Simulation summary

PBEsol+DMFT run on ordered Ta₀.₆₂₅Nb₀.₃₇₅ (No. 123) finished: long-time d-shell moment in the paramagnet (maximum over sites) = 0.162 μ_B, largest instantaneous d-shell magnetic moment = 1.736 μ_B, quasiparticle mass enhancement factor m*/m_b = 1.048
PBEsol run on NbNi2Al3 (P4/mmm) finished: atomic volume = 13.2 Å3/atom
PET-MAD-S 1.6 (machine-learned potential) run on WV₂Ge₂Si₄ (No. 12) finished: min. optical phonon freq. at Γ (imag. as negative) = 153.1 cm-1
r2SCAN run on Cs₂SiF₆ (No. 225), on the lattice of Cs2RuF6 finished: average nearest-neighbour interatomic distance = 2.044 angstrom, mean Si-site bond distance (CN = 6) = 1.706 angstrom
optB88-vdW run on AuLi2 (Immm) (remark: doubtful: it relaxed to a cell whose proportions differ from the given one's by over 8%) finished: E_f = -0.49 eV atom⁻¹
vdW-DF2 run on Y4P3Bi (Pm-3m) finished: E_f = -1.39 eV atom⁻¹
r2SCAN run on 6H-BaRuO₃ (No. 194) finished: lattice parameter a = 5.720 angstrom, unit cell dimension c = 14.01 angstrom, D_calc = 7.189 g/cm³, average nearest-neighbour interatomic distance = 2.165 angstrom; vs observed: a = 5.716, c = 14.057 Å (6-layer polytype, synchrotron X-ray powder diffraction)
r2SCAN+rVV10 run on MnCdS2 (P-4m2), on the lattice of MnCoS2 finished: D(E) averaged from about 0.2 eV below to about 0.2 eV above E_F = 0.154 states/eV per atom, average Fermi velocity = 2.746 10⁵ m/s, spin polarisation of the electronic states near the Fermi level = -23.42 %, highest spin magnetic moment among all atomic sites = 4.063 μ_B
r2SCAN run on TaCo₃Si₅ (No. 119) finished: C33 = 296.7 GPa, C44 = 96.15 GPa, Poisson's ratio from the Hill-averaged bulk and shear moduli = 0.296, longitudinal wave speed c_L in a polycrystal = 6.835 km/s, polycrystalline transverse sound velocity = 3.676 km/s, elastic Debye temperature θ_D = 514.8 K
HSEsol run on Ru2CoNi2Al3 (R3m), +3% uniaxial strain along [1-100], other dimensions held finished: calculated bandgap = 0.00 eV
PBEsol run on Ag₂Se (No. 224) finished: calculated bandgap = 1.42 eV; vs observed: Ag2Se (β, orthorhombic, P212121): band gap = 0.15 eV (bulk)
PBEsol run on Fe₃SnGe (No. 166), spins parallel finished: lattice parameter a = 5.022 angstrom, unit cell dimension c = 19.79 angstrom, D_calc = 8.269 g/cm³, average nearest-neighbour interatomic distance = 2.508 angstrom
GAM run on SrZn4Sb4 (I4/m) finished: calculated bandgap = 0.00 eV
r2SCAN run on LiGe₂ (No. 166), +2% uniaxial strain along [0001] finished: atomic volume = 20.1 Å3/atom
r2SCAN run on In5Br4I (C2/m), +2.4% shear strain between [001] and [010] finished: calculated bandgap = 1.44 eV
PBEsol run on Sr₂UNiO₆ (No. 225) finished: D_calc = 7.069 g/cm³, average nearest-neighbour interatomic distance = 2.175 angstrom, lattice parameter a = 8.111 angstrom, mean Ni-site bond distance (CN = 6) = 1.994 angstrom